Calculated properties

EAM (force field) predicts that Co3Pd4Ni3 (Cm, monoclinic) has a Hill-averaged shear modulus GH of 44.69 GPa, a Hill Young's modulus EH of 122.6 GPa, a νH of 0.372, a polycrystalline longitudinal elastic wave velocity vl of 4.648 km s⁻¹, a polycrystalline transverse sound velocity of 2.101 km s⁻¹ and a Debye temperature ΘD from the average sound velocity of 301.8 K.

PBEsol predicts that a sheet of InS has an EA of 4.47 eV.

PBEsol predicts that Ti4N4SO (Cm, monoclinic) has a conduction-band effective mass of 1.00 m_e.

revTPSS predicts that Pb2ScNbO6 (P4/mmm, tetragonal) (remark: doubtful) has a mh* (harmonic average over directions) of 0.444 m_e.

r2SCAN+rVV10 predicts that Hf2PtS4Se2 (P-3m1, trigonal) has a calculated band gap of 0.82 eV.

CHGNet 0.3.0 (machine-learned potential) gives Sc3Al2N5 (I4/mmm, tetragonal) (under +1.12% shear between [110] and [001]) a strain-induced change in total energy of -0.373 meV per atom and a shear stress of 0.808 GPa.

rigid-ion Morse (force field) gives GeSiO4 (F-43m) a bulk modulus B0 of 123 GPa.

rigid-ion Morse (force field) predicts that MgZn3O4 (P3m1, trigonal) (-2.4% (0001) biaxial strain) has a volume per atom of 11.5 Å^3/atom.

PBEsol predicts that GeSi2 (P3m1, trigonal) (+1% strain applied along the [0001] axis) has a calculated Eg (direct) of 1.210 eV.

PBE predicts that Na4PbCTe (R3m) has a conduction-band effective mass of 0.97 m_e.

PBE predicts that TiSiC2 (P3m1, trigonal) has a mh* (harmonic average over directions) of 0.985 m_e.

PBEsol gives cuprite Cu2O (+0.75% (001) biaxial strain) a volume per atom of 12.7 Å^3/atom. As measured, unstrained Cu2O (Pn-3m) has a volume of 12.97 Å³/atom (diffraction).

PBE predicts that SrSnTi2O6 (Fm-3m) has a Hill-averaged shear modulus GH of 96.63 GPa, a Hill Young's modulus EH of 244.4 GPa, a single-crystal elastic constant C11 of 299.7 GPa, a single-crystal elastic constant C12 of 109.9 GPa and a single-crystal elastic constant C44 of 97.78 GPa.

PBE+U predicts that Ca2Mn7F18 (P-1) has a ΔHf of -3.19 eV atom⁻¹.

revPBE predicts that Ta4Co7Ni (C2/m, monoclinic) has an electronic density of states near the Fermi level (within about 0.4 eV) of 1.455 states/eV per atom, a degree of spin polarisation around EF of -12.56 % and a maximum local spin moment of 0.516 μ_B.

PBEsol predicts that Al4PAs2Sb (Pm, monoclinic) ((010) in-plane biaxial strain of -2.25%, no out-of-plane cell relaxation) has a calculated Eg (direct) of 0.765 eV.